DFT results

mBJ run on lithium arsenate (Li₃AsO₄) (space group Pnma), on the lattice of Li3PO4 finished: calculated smallest direct gap = 6.824 eV
DFT-HSE06 run on Ga₂AlAs₃ (gallium aluminum arsenide) (space group P3m1), -0.8% biaxial strain in the (10-10) plane finished: calculated smallest direct gap = 1.380 eV
HSE06@PBE run on ordered Ge₁.₅Si₁.₅N₄ (space group Cc), +3% biaxial strain in the (001) plane, other dimensions held finished: calculated smallest direct gap = 3.994 eV
AM05 run on ordered Ge₀.₅₆₂₅Si₀.₄₃₇₅ (space group Pm), -1.2% biaxial strain in the (100) plane (remark: doubtful: the gap is so narrow that the bands may be crossed or inverted) finished: calculated smallest direct gap = 0.205 eV
PBE0 run on HfZrO4 (space group P-4m2), +1% biaxial strain in the (110) plane finished: calculated smallest direct gap = 6.681 eV
DFT-HSE06 run on Ca₃ZrHf₂O₉ (calcium zirconium hafnium oxide) (space group P4/mmm) finished: calculated smallest direct gap = 5.520 eV
DFT-PBE run on Pb₄PtO₆ (lead platinum oxide) (space group R-3c) finished: calculated smallest direct gap = 0.367 eV
DFT-PBE run on Al₂Ga₂InYP₆ (space group Cm), -2.4% biaxial strain in the (010) plane, other dimensions held finished: calculated smallest direct gap = 1.307 eV
WC run on zinc-blende ScN (space group F-43m) finished: calculated smallest direct gap = 2.358 eV; vs measured: ScN (rock-salt, Fm-3m): smallest direct gap = 2.1 eV
HSE06@PBE run on InGaAl₂N₄ (indium gallium aluminum nitride) (space group I-4), at 10 GPa finished: calculated smallest direct gap = 3.653 eV
DFT-PBE run on Ba₂NF (space group P-3m1), +4.5% biaxial strain in the (0001) plane, other dimensions held finished: calculated smallest direct gap = 1.583 eV
DFT-PBEsol run on NbVLiNaS₆ (space group R3) finished: calculated smallest direct gap = 0.739 eV
HSEsol run on Cu₂ScGaO₄ (copper scandium gallium oxide) (space group P-3m1), at 3 GPa finished: calculated smallest direct gap = 3.734 eV
PBEsol+SOC run on KLaSn₂O₆ (potassium lanthanum tin oxide) (space group P4/mmm), -1% biaxial strain in the (110) plane finished: calculated smallest direct gap = 2.166 eV
HSEsol run on ordered PbSe₀.₈₇₅Te₀.₁₂₅ (space group C2/m), +1% biaxial strain in the (100) plane finished: calculated smallest direct gap = 0.647 eV
HSE06@PBE run on MgZnPI, sheet, +1% uniaxial strain in its plane, at right angles to a shortest lattice vector finished: calculated smallest direct gap = 1.928 eV
LAK run on KCsBrI (space group P4mm), +2% biaxial strain in the (100) plane, other dimensions held finished: calculated smallest direct gap = 4.322 eV
DFT-PBE run on InGa₂AlO₆ (indium gallium aluminum oxide) (space group R3), -0.5% biaxial strain in the (0001) plane finished: calculated smallest direct gap = 2.631 eV
HSE06@PBE run on Sn3SiO8 (space group Cmmm), +3% uniaxial strain along [001], other dimensions held finished: calculated smallest direct gap = 2.296 eV
GW (G0W0 from PBE) run on In2PAs (space group P-4m2), -1% biaxial strain in the (100) plane finished: calculated smallest direct gap = 0.756 eV
DFT-PBE run on magnesium metastannate (MgSnO₃) (space group C2/m) finished: calculated smallest direct gap = 2.159 eV
PW91 run on GeSe (space group P63mc) finished: calculated smallest direct gap = 1.224 eV; vs measured: GeSe (Pnma): smallest direct gap = 1.15 eV (single crystal, room-temperature absorption)
HSE03 run on Mg₅ZnO₆ (magnesium zinc oxide) (space group P-3m1) finished: calculated smallest direct gap = 5.049 eV
HSE06@PBE run on Nb₂Li₁₆N₈O (space group R-3), +1.5% biaxial strain in the (11-20) plane finished: calculated smallest direct gap = 4.653 eV